DFT results

[DFT (PBEsol)] 2H-AlN, (0001) in-plane biaxial strain of +1%: cell volume per atom = 11 Å³ per atom; vs measured: unstrained AlN (P63mc): volume 10.43 Å³/atom (diffraction)
[SevenNet-l3i5 (machine-learned potential)] PtNi₃HfSi (space group P3m1, no. 156) (remark: without LO-TO splitting): highest optical phonon frequency at Γ = 392 1/cm
[optB88-vdW] ZrN (space group Fm-3m, no. 225), at the lattice parameters of TiN: D(E) averaged from about 0.2 eV below to about 0.2 eV above EF = 0.260 states/eV per atom, Fermi velocity averaged over the Fermi surface = 12.22 10⁵ m/s
[DFT (PBEsol)] Pt₅CoSi₂Ge (space group Amm2, no. 38): cell volume per atom = 14 Å³ per atom